First-principles data

LiAgB$_2$S$_4$ (space group I$\bar{4}$) by vdW-DF-cx → calculated band gap 2.04 eV
K2CuAuI6 (space group I4/mmm) by LDA → calculated band gap 0.80 eV
Ga$_3$Al$_5$PAs$_7$ (space group Pm) by PBE0-1/3 → calculated band gap 3.12 eV
TaWS$_2$Te$_2$ (space group P3m1), -3.6% biaxial strain in the (0001) plane by r2SCAN+rVV10 (remark: doubtful: the average over energy may be far from the value at the Fermi level itself, and can even change the other way) → density of states within about 0.4 eV of the Fermi level 0.488 states/eV per atom
TaHgCu (space group P4/nmm), on the lattice of TaAgCu by PBEsol → density of states within about 0.2 eV of the Fermi level 0.507 states/eV per atom
CoPt (space group P4/nmm) by MACE-MPA-0 (machine-learned potential) → energy of formation -0.05 eV per atom [experiment: CoPt (P4/mmm): formation enthalpy = -25 kJ/mol (thermochemical compilation)]
Te$_2$Se (space group P6$_3$mc) by r2SCAN+rVV10 → hole mass (harmonic mean over directions) 0.287 m_e
SrMgAl$_4$ (space group F$\bar{4}$3m) by PBEsol → density of states within about 0.2 eV of the Fermi level 0.478 states/eV per atom
Hf6CuTeSe (space group P-6) by SevenNet-l3i5 (machine-learned potential) → volume 20.1 Å³ per atom
NbSi$_2$O$_6$ (space group P$\bar{3}$1m) by r²SCAN → volume 9.1 Å³ per atom
CoNiRhSe$_4$ (space group Cm) by r²SCAN → density of states within about 0.2 eV of the Fermi level 0.535 states/eV per atom
C16H22Se8 (space group P-1) by r2SCAN+D3(BJ) → volume 12.9 Å³ per atom